First-principles data

r2SCAN meta-GGA run on CrZr10Sb4As [C2, #5] finished: density of states within about 0.4 eV of the Fermi level = 0.784 states/eV per atom
DFT (PBEsol) run on YTi2Rh2 [I4/mmm], neutral Ti-on-Rh antisite, 25-atom cell finished: density of states within about 0.4 eV of the Fermi level = 0.949 states/eV per atom
DFT (PBEsol) run on NiBa2Si3 [P-62m, #189] finished: density of states within about 0.4 eV of the Fermi level = 0.385 states/eV per atom
rMS-RPBEl run on D019 Ti3Sn [P63/mmc], Nb substituting for Sn, 1 in 6 finished: density of states within about 0.4 eV of the Fermi level = 1.160 states/eV per atom
r2SCAN+rVV10 run on CuAu2Ta [P4/mmm, #123], neutral antisite Au on the Ta sublattice (Au_Ta), cell size N_atoms = 32 finished: density of states within about 0.4 eV of the Fermi level = 0.519 states/eV per atom
r2SCAN+SOC run on Rh4YGe2 [P4_2/mnm, #136] finished: density of states within about 0.4 eV of the Fermi level = 0.628 states/eV per atom
DFT (PBEsol) run on L12 CuPd3 finished: density of states within about 0.4 eV of the Fermi level = 0.947 states/eV per atom
HSE06 hybrid DFT run on Ni5Cu6 [C2/m] finished: density of states within about 0.4 eV of the Fermi level = 0.454 states/eV per atom
TASK run on FeCo2Si [Fm-3m, #225] finished: density of states within about 0.4 eV of the Fermi level = 0.227 states/eV per atom, spin polarisation near the Fermi level = 15.11 %, largest spin moment on one atom = 3.171 μB [experiment: ordered moment = 2.6 μB (L2_1 full Heusler, for Fe, 300 K, XMCD at L2)]
HSE06 hybrid DFT run on AgRh3Sr2Sb4 [P-4m2, #115], neutral antisite Rh on the Sb sublattice (Rh_Sb) (site 2 of 3), cell size N_atoms = 30 finished: density of states within about 0.4 eV of the Fermi level = 0.469 states/eV per atom
optB86b-vdW run on RuMnLaP2 [I-4m2, #119] finished: density of states within about 0.4 eV of the Fermi level = 0.721 states/eV per atom
DFT (PBEsol) run on CuCoZrSi2 [F222, #22] finished: density of states within about 0.4 eV of the Fermi level = 0.653 states/eV per atom